PET-OMAD-S (machine-learned potential) run on ordered Si0.5Ge0.5 in Imm2, orthorhombic finished: G_VRH = 36.13 GPa, aggregate Young's modulus Y (VRH) = 92.67 GPa, Poisson's ratio (Voigt–Reuss–Hill average) = 0.282, estimated Vickers hardness (empirical correlation) = 5.456 GPa, polycrystalline longitudinal sound velocity = 5.654 km s⁻¹, polycrystalline shear wave velocity = 3.114 km s⁻¹
PET-OMAD-S (machine-learned potential) run on sphalerite (ZnS) finished: G_VRH = 33.31 GPa, aggregate Young's modulus Y (VRH) = 87.15 GPa, c11 = 102.4 GPa, c12 = 62.40 GPa, c44 = 46.89 GPa, Γ-point frequency of the computational cell's topmost phonon branch = 320.4 cm⁻¹; vs expt.: shear modulus 30.9 GPa (isotropic average of measured elastic constants), Young's modulus 75 GPa (zincblende), C11 107.9 GPa (cubic, single crystal, 298 K), C12 65.34 GPa (cubic, single crystal, 298 K), C44 46.1 GPa (at room temperature, on a single crystal)
GGA-PBEsol run on rutile HfO2 in P42/mnm finished: G_VRH = 105.9 GPa, aggregate Young's modulus Y (VRH) = 275.2 GPa, c11 = 283.3 GPa, c12 = 202.3 GPa, c13 = 157.3 GPa, c44 = 105.1 GPa; vs expt.: HfO2 (P21/c): shear modulus 109.2 GPa (powder, sonic resonance at room temperature); HfO2 (monoclinic, P21/c): Young's modulus 240 GPa (298 K)
PET-OMAD-S (machine-learned potential) run on ordered Sn0.5Ge0.5Se2 in I-4, tetragonal finished: G_VRH = 9.12 GPa, aggregate Young's modulus Y (VRH) = 22.30 GPa, c11 = 24.36 GPa, c12 = 0.31 GPa, c13 = 16.87 GPa, c33 = 31.58 GPa
PET-OMAD-S (machine-learned potential) run on wurtzite AlN in P6_3mc, hexagonal, at 20 GPa finished: G_VRH = 112.3 GPa, aggregate Young's modulus Y (VRH) = 296.2 GPa, c11 = 451.7 GPa, c12 = 214.7 GPa, c13 = 182.7 GPa, c33 = 397.1 GPa; vs expt.: AlN (P63mc) at ambient pressure: shear modulus 131 GPa (ceramic, average over several tests, plate impact tests), C11 410 GPa; AlN (hexagonal, P63mc) at ambient pressure: Young's modulus 345 GPa; AlN (wurtzite, P63mc) at ambient pressure: C12 148.4 GPa, C13 99 GPa (298 K), C33 389 GPa (298 K)
GGA-PBEsol run on A15 V3Ir finished: G_VRH = 132.0 GPa, aggregate Young's modulus Y (VRH) = 338.8 GPa, c11 = 486.5 GPa, c12 = 148.1 GPa, c44 = 111.7 GPa, Poisson's ratio (Voigt–Reuss–Hill average) = 0.284
PET-OMAD-S (machine-learned potential) run on ordered InSb0.5As0.5 in P-4m2, tetragonal finished: G_VRH = 21.68 GPa, aggregate Young's modulus Y (VRH) = 56.07 GPa, Γ-point frequency of the computational cell's topmost phonon branch = 198.6 cm⁻¹, energy relative to the composition-weighted average of InAs and InSb in their F-43m forms = 17.36 meV atom⁻¹, Poisson's ratio (Voigt–Reuss–Hill average) = 0.293, polycrystalline longitudinal sound velocity = 3.621 km s⁻¹
GGA-PBEsol run on ordered Ge0.75Si0.25 in P-4m2, tetragonal finished: G_VRH = 53.31 GPa, aggregate Young's modulus Y (VRH) = 129.1 GPa, c11 = 153.2 GPa, c12 = 21.97 GPa, c13 = 48.19 GPa